Simulation summary

r²SCAN predicts that Cr$_{2}$NaKO$_{4}$ (Imma) has a crystallographic density D$_{x}$ of 4.33 g/cm^3, an energy relative to competing phases of 137 meV per atom and a cohesive energy of 4.61 eV/atom.
r2SCAN+rVV10 predicts that CdCaCs$_{4}$Se$_{4}$ (Pban) has a formation energy from the elements of -1.45 eV/atom.
r2SCAN+U+rVV10 gives VNaCl$_{3}$ (Cmcm) a largest atom-resolved magnetic moment of 2.42 μ_B, a J$_{s}$ of 0.00 T and an energy gain of the FM state over the most stable alternative spin configuration of -79 meV per magnetic atom.
r²SCAN predicts that Ba2PbSnO6 (Fm-3m) has a computed band-gap energy of 0.00 eV.
HSE gives PbYbF4 (I41/amd) a magnetization M of 0.00 Bohr magnetons per atom.
GGA-PBE gives TiBe3 (R-3m) a magnetization M of 0.18 Bohr magnetons per atom.
Measurements on CuZn2As2O8 (P-1) find a volume of 12.04 Å³/atom (diffraction). GGA-PBE gives stranskiite (CuZn$_{2}$As$_{2}$O$_{8}$) a volume of 12.7 Å³/atom.
GGA-PBE predicts that BeLi$_{2}$Cl$_{4}$ (Ama2) has a computed minimum vertical gap between the valence and conduction bands of 5.44 eV.
r²SCAN gives AlAuCs$_{2}$As$_{2}$ (Ibam) a magnetization M of 0.00 Bohr magnetons per atom.
r²SCAN predicts that monoclinic SnK$_{2}$Br$_{6}$ has a magnetization M of 0.00 Bohr magnetons per atom.
r²SCAN gives PtSrGe$_{2}$Sb (I4mm) a volume of 22.8 Å³/atom.
r²SCAN gives Th$_{3}$GeO$_{4}$ (R$\bar{3}$m) a volume of 17.9 Å³/atom.
r²SCAN predicts that Mo$_{2}$BiLiO$_{8}$ (I$\bar{4}$m2) has a formation energy from the elements of -1.97 eV/atom.
r²SCAN predicts that CsLiCu2Se3 (P42/mmc) has a volume of 23.5 Å³/atom.
GGA-PBE gives LaRh2Ga3 (P6/mmm) a crystallographic density D$_{x}$ of 8.39 g/cm^3, an energy relative to competing phases of 15 meV per atom, a cohesive energy of 4.66 eV/atom and a total DOS at the Fermi energy of 0.62 per eV per atom.
r²SCAN gives Pb$_{2}$BaF$_{6}$ (P3) a magnetization M of 0.00 Bohr magnetons per atom.
r²SCAN predicts that CoLuC (P4$_{2}$/mmc) has a crystallographic density D$_{x}$ of 9.54 g/cm^3 and a total DOS at the Fermi energy of 0.39 per eV per atom.
r²SCAN gives Fe$_{4}$ScSi$_{2}$ (Pnnm) (without spin polarization) a crystallographic density D$_{x}$ of 6.30 g/cm^3, a cohesive energy of 4.71 eV/atom and a total DOS at the Fermi energy of 1.45 per eV per atom.
r²SCAN gives V$_{2}$TeI$_{2}$ (P6$_{3}$/mmc) a volume of 29.7 Å³/atom.
r²SCAN predicts that CaCs$_{2}$H$_{4}$ (I4/mmm) has a volume of 23.5 Å³/atom.
GGA-PBE predicts that Al$_{3}$CuCo (P3m1) has a formation energy from the elements of -0.40 eV/atom.
r2SCAN+rVV10 gives BaRa$_{2}$Br$_{6}$ (P$\bar{6}$2m) a crystallographic density D$_{x}$ of 5.66 g/cm^3, an energy relative to competing phases of -4 meV per atom and a cohesive energy of 4.14 eV/atom.
Experimentally, FeCuO2 (R-3m) has an ordered moment of 4.4 μB (for Fe, by neutron diffraction) and a saturation moment per atom of 1.25 μB (delafossite, rhombohedral, powder, in a saturating field, 8 K, pulsed-field magnetization). r²SCAN gives 3R-FeCuO$_{2}$ a largest atom-resolved magnetic moment of 3.86 μ_B, a J$_{s}$ of 0.00 T and an energy gain of the FM state over the most stable alternative spin configuration of -33.7 meV per magnetic atom.
r²SCAN gives Rh$_{6}$CaAs$_{4}$ (R$\bar{3}$m) a formation energy from the elements of -0.49 eV/atom.